Computed values

r2SCAN gives TiTe in Pnma a V/N of 21.6 Å3/atom. When TiTe (P63/mmc) is measured, the volume is 20.34 Å³/atom (diffraction). PBEsol gives enargite-type copper thiophosphate (-1% biaxial strain in the (010) plane) a V/N of 16.5 Å3/atom. When unstrained Cu3PS4 (Pmn21) is measured, the volume is 17.52 Å³/atom (diffraction). AM05 predicts that CaHOAt in C2/m has a hole conductivity effective mass (directional harmonic mean) of 0.683 m_0. HSE12s gives Ca2GaSn intermetallic in P4/mmm a calculated band gap of 0.00 eV. PBEsol gives PdNiF6 (palladium nickel fluoride) in R-3 (+2.25% shear strain between [0001] and [11-20]) (remark: without LO-TO splitting) a highest phonon wavenumber at q = 0 (without LO–TO splitting) of 564 cm-1. HSE06 gives Mg2Sc3TiC2Sn2 in Fmmm a density of states within about 0.4 eV of the Fermi energy of 0.262 states/eV per atom, a maximum zone-centre vibrational frequency of the computational cell of 600.4 cm-1 and a mixing energy relative to MgSc2CSn and MgTi2CSn in the P4/mmm structure of 18.53 meV atom⁻¹. PBEsol gives CaBi2S2O2 in Cm (remark: doubtful) a hole conductivity effective mass (directional harmonic mean) of 1.352 m_0. PBEsol predicts that Mg4CdTe5 (magnesium cadmium telluride) in I-4m2 has a ΔEf of -0.73 eV/atom.